Calculated properties

1. PbHgSTe (Cm): PET-MAD-S 1.6 (machine-learned potential) volume 29.6 Å³ per atom
2. Be$_3$HgTe$_4$ (P-43m): MACE-MPA-0 (machine-learned potential) formation energy -0.27 eV per atom
3. ordered Sn$_{0.5}$Ge$_{0.5}$S$_{0.5}$Se$_{0.5}$ (R3m), under an applied pressure of 1 GPa: DFT (PBEsol) volume 22.3 Å³ per atom
4. Rb2LiIrI6 (P-3m1), at 2 GPa: DFT (PBEsol) volume 32.6 Å³ per atom
5. Na$_3$TeF (Pm-3m), under uniaxial strain of +3.6% in the [111] direction: DFT-LDA energy relative to the unstrained cell 4.075 meV/atom, uniaxial stress, positive in tension 1.978 GPa
6. ordered In$_{0.5}$Ga$_{0.5}$Y$_2$Sb$_3$ (Cm): r2SCAN meta-GGA mean distance from the Sb site to its first shell of neighbours 3.016 Å
7. CsLiTeCl6 (P312), at 4 GPa: DFT (PBEsol) volume 26.1 Å³ per atom
8. Mg$_2$TaCu (I4/mmm): PET-OMat-S (machine-learned potential) bulk modulus 81 GPa
9. MnS (Cmc21): optB88-vdW+U+SOC net magnetic moment 0.00 μB per atom
10. Rb$_2$YScS$_4$ (P2/m): DFT-LDA formation energy -1.95 eV per atom
11. Pd$_4$Cu (I4/mmm): HSE06 hybrid DFT volume 14.4 Å³ per atom
12. TaTiGe (P-62m): DFT (PBEsol) shear modulus (Hill average) 87.86 GPa, Young's modulus (Hill average) 227.1 GPa, elastic constant C11 290.4 GPa, elastic constant C12 119.3 GPa, elastic constant C13 141.8 GPa, elastic constant C33 255.0 GPa
13. ordered BaMnSn$_{0.75}$Ge$_{0.25}$ (I4mm): MACE-MPA-0 (machine-learned potential) (remark: not the ground state) shear modulus (Hill average) 19.74 GPa, Young's modulus (Hill average) 49.21 GPa, elastic constant C11 64.69 GPa, elastic constant C12 16.53 GPa, elastic constant C13 19.78 GPa, elastic constant C33 50.85 GPa
14. VSe$_2$ (vanadium(IV) selenide) (R3m), under an applied pressure of 3 GPa: r2SCAN meta-GGA density of states within about 0.2 eV of the Fermi level 0.210 states/eV per atom, mean Fermi velocity 1.688 10⁵ m/s, spin polarisation near the Fermi level -54.31 %, largest spin moment on one atom 1.027 μB
15. ZrAu (P4/nmm): HISS density of states within about 0.2 eV of the Fermi level 0.410 states/eV per atom, mean Fermi velocity 5.500 10⁵ m/s
16. Zn3Al (Imm2): HSE06 hybrid DFT lowest optical phonon at the zone centre (negative if imaginary) 64.82 cm⁻¹
17. CaCdPH (P6$_3$mc): DFT (PBEsol) mean electron effective mass 0.44 electron masses
18. rocksalt strontium monoxide, (001) plane strained biaxially by -1.6%: r2SCAN meta-GGA volume 16.8 Å³ per atom [observed: unstrained SrO (Fm-3m): volume = 14.99 Å³/atom (diffraction)]
19. ordered Sc$_{0.25}$In$_{0.25}$Ga$_{0.5}$N (C2/m): DFT (PBEsol) (remark: without LO-TO splitting) highest zone-center phonon frequency 604 cm⁻¹
20. ordered MgZr$_{0.5}$Ti$_{0.5}$O$_3$ (C2/m): DFT (PBEsol) (remark: doubtful) mean electron effective mass 0.91 electron masses
21. PbMg$_2$ZnSeTe$_3$ (Amm2): HSE06 hybrid DFT formation energy -0.71 eV per atom
22. ordered GeAs$_{0.75}$P$_{0.25}$ (I4mm): SevenNet-0 (machine-learned potential) volume 20.8 Å³ per atom
23. ordered Ba$_{0.5}$Ca$_{0.5}$Ga$_2$O$_4$ (Imm2): DFT (PBEsol) lowest optical phonon at the zone centre (negative if imaginary) 80.15 cm⁻¹, mean electronic relative permittivity 3.624, long-wavelength refractive index (mean over directions) 1.904
24. ordered InAs$_{0.8}$Sb$_{0.2}$ (I-4m2): HSE06 hybrid DFT theoretical band gap 0.20 eV
25. Sr$_3$SiO (Imma): HISS hole mass (harmonic mean over directions) 0.151 m_e
26. TaFe$_2$In (Fm-3m): MACE-MPA-0 (machine-learned potential) volume 14.8 Å³ per atom
27. Al$_3$VO$_4$Cl$_4$ (Fmm2): r²SCAN+D3(BJ) largest spin moment on one atom 1.607 μB
28. Mg$_2$PbZnSe$_4$ (I-42m): DFT (PBEsol) mean electron effective mass 0.52 electron masses
29. MgCdZnTe3 (Cm): r2SCAN meta-GGA lattice constant a 7.786 Å, lattice constant b 4.498 Å, lattice constant c 11.44 Å, density 4.980 g/cm³, mean distance to the nearest neighbour 2.736 Å, mean distance from Te to its 4 nearest neighbours 2.765 Å
30. TiNbGe (P-62m): DFT (PBEsol) bulk modulus 173 GPa
31. Ga$_2$NP (P3m1): r2SCAN meta-GGA lowest optical phonon at the zone centre (negative if imaginary) 70.13 cm⁻¹
32. TiAg3 (I4/mmm): DFT (PBEsol) density of states within about 0.4 eV of the Fermi level 0.820 states/eV per atom, spin polarisation near the Fermi level 9.55 %, highest zone-centre vibration of the computed cell 214.6 cm⁻¹, largest spin moment on one atom 0.361 μB